AlMo₂B₂ (P4/mbm, tetragonal); GGA-PBEsol; energy of formation -0.5 eV per atom
BiBO₃ (bismuth orthoborate) (R3̄c, rhombohedral); HSE; theoretical least direct gap 4.46 eV
BiPd₆Ca (Pmma, orthorhombic); r²SCAN; energy of formation -0.4 eV per atom
La₂SrO₄ (Fd3̄m, cubic); r²SCAN; density 5.19 g/cm³; cohesive energy 6.41 eV/atom
half-Heusler CoZrSb(100) surface (F4̄3m, cubic); learned potential, on a structure that it relaxed and DFT didn't; adsorption energy of C by a learned potential, on a structure that it relaxed and DFT didn't 2.84 eV; adsorption energy of CH3 by a learned potential, on a structure that it relaxed and DFT didn't -0.34 eV; adsorption energy of C less that of CH3 by a learned potential, on a structure that it relaxed and DFT didn't 3.19 eV
AcGaO3 (R-3c), neutral O vacancy; r²SCAN; change of the net moment by a vacancy 0.00 μB
face-centered cubic iridium; PBE surface energies in the Wulff construction; share of {100} facets 11.1 %; share of the leading facets 79.3 %
BiLi₂K (Fm3̄m, cubic); HSE06+D3; theoretical band gap 1.8 eV
Zn₂SrP₂ (P3̄m1, trigonal); HSE; theoretical band gap 1.5 eV [experiment: band gap 1.7 eV (powder, diffuse reflectance)]
RuTh (Pm3̄m, cubic); GGA-PBE; volume 22 Å³ per atom
ordered Pb₃I₃.₅Br₃.₅ (C2/m, monoclinic); r²SCAN+rVV10; net moment 0.0 μB per atom
Pt₂BaAs₂(111) surface (P4/mmm, tetragonal); r²SCAN; work function 3.7 eV
SnKP (P6₃mc, hexagonal); HSE; theoretical least direct gap 1.53 eV
1.5-µm-thick GeSi layer doped at 1 × 10¹⁵ cm⁻³; diode avalanche simulation with ionisation coefficients from HSE06-matched PBE bands and PBE phonons; breakdown voltage 40.3 V
ThPd₃Te₄(110) surface (Pm3̄n, cubic); r²SCAN+rVV10; surface energy 0.6 J/m²
IrTa (P4/mmm, tetragonal); GGA-PBE; theoretical band gap 0.0 eV
PtIr₃ (Pm3̄m, cubic); r²SCAN; density 22.15 g/cm³; cohesive energy 6.66 eV/atom; states at Fermi level 1.319 per eV per atom
CuY₂O₂I₃ (P2₁/m, monoclinic); r²SCAN+rVV10; energy of formation -2.3 eV per atom
cubic strontium manganese trioxide; r²SCAN; density 5.81 g/cm³; energy above competing phases 38 meV/atom; cohesive energy 5.30 eV/atom
TaC on 2.3 nm HfO2 and 0.5 nm SiO2, oxygen plane with 3 N, contact plane with 3 Ru; PBEsol interface line-up with HSE06 oxide band edges; effective work function 4.48 eV
H–Si–O–Si–Cl dimers at +1% strain; VASP (PBE, half hole); Si 2p shift of the right atom 1.74 eV
Pt₃GdGe (P4mm, tetragonal); r²SCAN; largest atomic moment 7.02 μB; magnetisation 0.00 T; size of the spin polarisation at Fermi level 0.0 %; lead of parallel spins over the best other order -5 meV per magnetic atom
Σ7(213̄0) GB in Ru with co-segregated B and W; GGA-PBE; work of separation 5.07 J/m²; segregation energy -1.20 eV per solute; embrittling potency -0.173 eV per solute; segregation energy of the least bound solute -0.390 eV
zinc-doped GaAs with a dopant concentration of 10^19.5 cm⁻³, annealed at 400 °C after growth at 750 °C, an anion share of 0.6 and a hydrogen partial pressure of 10^−1 bar; HSE (33% exact exchange) defect and phase energies with PBEsol corrections in mass action (remark: in holes, at the solubility limit); log10 of the doping limit per cm³ 19.90
0.6-µm-thick GaAs doped at 3×10¹⁶ cm⁻³; PBE phonon scattering with HSE06-matched bands in an energy-diffusion equation; electrons' drift velocity at breakdown 0.529 10⁷ cm/s
Pt₇Li (Fm3̄m, cubic); GGA-PBE; density 18.82 g/cm³; energy above competing phases -43 meV/atom; cohesive energy 5.30 eV/atom; states at Fermi level 1.20 per eV per atom
Pb₄ThNa(001) surface (P4/mmm, tetragonal); r²SCAN+rVV10; work function 2.3 eV
−2% strained Si(111) with a mixed 2:1 CH₃/Br termination; our DFT code (LDA) (remark: counted from the hydrogen-terminated face); added surface stress -0.0761 N/m
Cs₂NaLaBr₆ (cesium sodium lanthanum bromide) (I4/m, tetragonal); r²SCAN; volume 39 Å³ per atom
MgCoNiSi2 (P4/nmm); GGA-PBEsol; density 4.85 g/cm³; states at Fermi level 0.43 per eV per atom
AlRu₂La₂(100) surface (C2/c, monoclinic); r²SCAN; surface energy 1.1 J/m²
Cu₄Zr₃Si₄ (Immm, orthorhombic); r²SCAN; energy of formation -0.6 eV per atom